First-principles data

Compound	Symmetry	System	Functional	Remark	Result	measured
CoRhAl2	P4/mmm	-	optB86b-vdW	doubtful: it includes the strain energy of another functional's geometry	energy of formation -0.83 eV per atom	-
AlO₄Ta	Pbcn	(100) in-plane biaxial strain of -1%	PBE	-	lattice constant a 4.552 Å; lattice constant b 11.28 Å; lattice constant c 4.757 Å; density 7.394 g/cm³; mean distance to the nearest neighbour 1.896 Å; shortest distance from Al to its first shell of neighbours 1.883 Å	AlO4Ta (Pbcn): a = 4.473, b = 11.308, c = 4.775 Å (diffraction, on the paper's own axes); unstrained AlO4Ta (alumotantite, Pbcn): density 7.47 g/cm³
CuAlTe2	P3m1	at 2 GPa	PBEsol	without LO-TO splitting	top optical phonon 365 cm⁻¹	-
Cd₂O₄Si	I4/mmm	-	r2SCAN	-	theoretical smallest direct gap 2.302 eV	-
PdPtNi2	P4mm	-	WC	-	net moment 0.50 μB per atom	-
As₅Ga₃In₂	R3m	(0001) in-plane biaxial strain of +2%	PBE	-	strain normal to the (0001) plane -0.942 %	-
NaO₁₃V₈	P1	-	r2SCAN	-	net moment 0.03 μB per atom	-
Ba₂NbO₆Y	P4/mmm	-	LDA	doubtful	hole mass (harmonic mean over directions) 0.705 m_e	-
Ge₂HfO₈Zr	I4̄	-	HSE06@PBE	-	theoretical smallest direct gap 5.931 eV	-
BaSi₂	P6/mmm	ε_[11̄00] = -0.5%, uniaxial	PBEsol	-	theoretical band gap 0.00 eV	unstrained BaSi2 (orthorhombic, BaSi2 type, Pnma): band gap 1.3 eV (300 K, indirect; one of two listed values)
FeNiO₄Y	P1̄	-	PBE+U	-	net moment 0.00 μB per atom	-
Si₄Ti₂VZr	Pmmm	sheared by +4.5% between the [100] and [010] axes	PBEsol	-	density of states within about 0.2 eV of the Fermi level 0.576 states/eV per atom; energy relative to the unstrained cell 7.231 meV/atom; shear stress 3.479 GPa	-
Cd2SeTe	P3m1	-3% biaxial strain in the (0001) plane	PET-OMat-S (machine-learned potential)	without LO-TO splitting	top optical phonon 169 cm⁻¹	-
Mn₂P₂S₃Se₃	Cm	(001) in-plane biaxial strain of -1%	rev-vdW-DF2	-	longest distance from P to its first shell of neighbours 2.228 Å; strain normal to the (001) plane 0.465 %	-
HfO₆Pb₂Ti	Pmm2	-	PBEsol	-	longest distance from Pb to its first shell of neighbours 2.892 Å	-
TiGe	F-43m	-	LDA	doubtful: the cell is unstable against strain in DFT	elastic constant C11 56.38 GPa; elastic constant C12 75.13 GPa; elastic constant C44 -19.44 GPa	-